Simulation summary

Ti3In [Cmcm]
functional: HSE
calculated E_gap: 0.00 eV

MgYIr4 [F-43m]
functional: PBEsol+SOC
mean density of states in a window of roughly ±0.2 eV centred on EF: 0.930 states/eV per atom

Ti5In2 [C2/m]
functional: PET-OMat-S (machine-learned potential)
formation energy from the elements: -0.13 eV atom⁻¹

WPtNi4Si6 [P4mm]
functional: r²SCAN
cell volume per atom: 12.4 A^3/atom

RhNi3Ag2 [Amm2]
functional: HSE
calculated E_gap: 0.00 eV

NbWIrCu [Pmm2]
functional: r²SCAN
lattice constant a: 2.764 angstrom
lattice parameter b: 4.448 angstrom
lattice constant c: 4.823 angstrom
ρ_calc: 14.92 g/cm³
avg. NN distance rNN: 2.720 angstrom

Mg2AgF5 [Cmcm]
functional: GGA-PBEsol
average electron effective mass: 0.55 mₑ

V3Re2Al [P4/mmm]
functional: GGA-PBEsol
bulk modulus: 227 GPa

Li5NBr2 [Immm], (001)-plane biaxial strain: -1.5%
functional: HSE
lattice constant a: 3.825 angstrom
lattice parameter b: 5.928 angstrom
lattice constant c: 11.83 angstrom
ρ_calc: 2.582 g/cm³
avg. NN distance rNN: 2.086 angstrom
shortest Li nearest-neighbour distance: 1.904 angstrom
lab value: Li5NBr2 (Immm): a = 6.024, b = 11.796, c = 3.907 Å (powder X-ray diffraction, on the paper's own axes)

CuIn5 [P4/mmm], (100)-plane biaxial strain: -1.5%
functional: r2SCAN+D3(BJ)-ATM
cell volume per atom: 22.5 A^3/atom

MnFe3Te4 [P-42m]
functional: r²SCAN
remark: doubtful
cell volume per atom: 27.3 A^3/atom

CaMgGa2Al [I-4m2]
functional: rSCAN
mean density of states in a window of roughly ±0.2 eV centred on EF: 0.220 states/eV per atom

C10H8I2N2Pt [C2/c]
functional: HSE06+D3(BJ)
calculated direct gap Eg,dir: 2.538 eV

Hf2FeCu [P4/mmm]
functional: PBEsol+SOC
mean density of states in a window of roughly ±0.2 eV centred on EF: 0.809 states/eV per atom

velikite (Cu2HgSnS4), -1.5% strain applied along the [100] axis
functional: GGA-PBEsol
ΔE vs. the undeformed cell: 0.629 meV atom⁻¹
axial stress under uniaxial loading (tensile positive): -0.588 GPa

Ti3Mo2 [R-3m]
functional: HSE
remark: doubtful: it includes the strain energy of another functional's geometry
formation energy from the elements: -0.09 eV atom⁻¹

Ti4FeRh [P4/mmm]
functional: GGA-PBEsol
mean density of states in a window of roughly ±0.2 eV centred on EF: 0.812 states/eV per atom

AgNi8In3 [R3m], P = 7.5 GPa
functional: r2SCAN-L
mean density of states in a window of roughly ±0.4 eV centred on EF: 1.021 states/eV per atom

Zn5CrNi2O8 [P4/mmm]
functional: r²SCAN
ρ_calc: 6.721 g/cm³
avg. NN distance rNN: 2.083 angstrom
lattice constant a: 4.279 angstrom
lattice constant c: 8.424 angstrom
⟨dNN⟩ (Zn site, 6-fold coordination): 2.129 angstrom

C12H12CrO6 [R3]
functional: r2SCAN+D3(BJ)
remark: without LO-TO splitting
highest phonon wavenumber at q = 0 (without LO–TO splitting): 3347 cm^-1

D022 TaPd3 [I4/mmm], at 5 GPa
functional: GGA-PBEsol
mean density of states in a window of roughly ±0.2 eV centred on EF: 0.348 states/eV per atom
average Fermi velocity: 5.387 10⁵ m/s

Ge2As2Te5 [P-3m1], +0.5% strain applied along the [0001] axis
functional: B3LYP
calculated E_gap: 1.04 eV

Zr2N2O [I4/mmm]
functional: MS0
remark: doubtful
directional harmonic mean hole mass ⟨1/mh*⟩⁻¹: 0.675 mₑ

ScZn3AlO6 [R3m], at 1.5 GPa
functional: GW (G0W0@r2SCAN)
calculated E_gap: 4.18 eV